Si3H, sheet, +2% biaxial strain in its plane / GGA-PBE / calculated energy band gap: 0.8 eV
GeO2 (C2221), -1% biaxial strain in the (001) plane / HSE06@PBE / calculated energy band gap: 5.4 eV; vs measured: unstrained GeO2 (rutile, P42/mnm): band gap 4.6 eV (single crystal, spectroscopic ellipsometry)
BiGaCo4 (P-6m2) / GGA-PBE / calculated energy band gap: 0.0 eV
VCoHfSi2 (I-4m2) / GGA-PBE / calculated energy band gap: 0.0 eV
WSTe (Pm) / HSE06@PBE / calculated energy band gap: 1.0 eV
TiAl2SrO6 (P4/mmm), keeping the SrAl2HfO6 lattice / GGA-PBEsol / calculated energy band gap: 0.4 eV
Sr2KAsBr2 (P-6m2) / HSE / calculated energy band gap: 1.1 eV
GaSb (P6_3mc), keeping the InSb lattice / HSE / calculated energy band gap: 0.0 eV; vs measured: unstrained GaSb (phase not stated): band gap 0.7 eV (300 K, bulk)
rutile SnO2 / HSE06@PBE / calculated energy band gap: 2.3 eV; vs measured: band gap 3.47 eV (298 K)
AlGa2PAs2 (Pm), (001) biaxial strain, ε = +1% / HSE06@PBE / calculated energy band gap: 1.8 eV
ZnSc2Si (P4/mmm), 4.5 GPa / r²SCAN / calculated energy band gap: 0.0 eV
Ti2CaBaO6 (Imm2), [100] axis strained uniaxially by -2% / GGA-PBE / calculated energy band gap: 2.5 eV